Simulation summary

## CuAgPdSe4 [#74]
HSE06 results
near-Fermi-level density of states (DOS, window half-width ≈ 0.4 eV): 0.313 states/eV per atom

## GaTlIr2Fe2Hf2 [#115]
LAK results
remark: doubtful: so small a gap may close between the k-points
strong-absorption onset (α = 10 μm⁻¹): 1.220 eV
spectral reflectance at 589 nm: 51.63 %
refractive index at 589 nm: 4.567
extinction coefficient κ (λ = 589 nm): 2.603
refractive index at 193 nm: 1.910
extinction coefficient κ (λ = 193 nm): 2.469

## Cu6Ni5Mn [#71], P = 3 GPa
PBEsol results
near-Fermi-level density of states (DOS, window half-width ≈ 0.4 eV): 1.002 states/eV per atom
electron spin polarization in an energy window around E_F: -13.84 %
largest atomic spin magnetic moment: 3.344 Bohr magnetons

## PbBi2SnO6 [#146]
GW (G0W0@r2SCAN) results
calculated band gap: 2.99 eV

## Au5W [#65]
HSE06 results
remark: without LO-TO splitting
highest Γ-point phonon frequency: 148 cm⁻¹

## CaTi2O4 [Cmcm], -0.5% biaxial strain in the (001) plane
PBEsol+DMFT results
maximum long-time d-shell magnetic moment in the paramagnetic phase: 0.228 Bohr magnetons
max. instantaneous d moment: 1.337 Bohr magnetons
quasi-particle mass in units of the bare band mass: 1.449

## MnMoWV [#131], [001] axis strained uniaxially by -1%
PBEsol results
cell volume per atom: 13.5 Å^3/atom

## AlAgMg2 [#194], with the lattice vectors of Mg2CuAl
r²SCAN results
calculated band gap: 0.00 eV

## open-framework Si (Si24), [001] axis strained uniaxially by +0.8%
r2SCANh results
calculated band gap: 1.15 eV
lab value: unstrained Si (Cmcm): band gap = 1.29 eV (powder, optical absorption edge)

## LiPbSeF [#129]
LDA results
bulk modulus B: 60 GPa

## Au9MnNb2 [#123]
HSE06 results
remark: doubtful
bulk modulus B: 142 GPa

## Ni2CaSb2O4Se2 [#139], [110] axis strained uniaxially by -2.4%
r2SCAN+rVV10 results
cell volume per atom: 16.0 Å^3/atom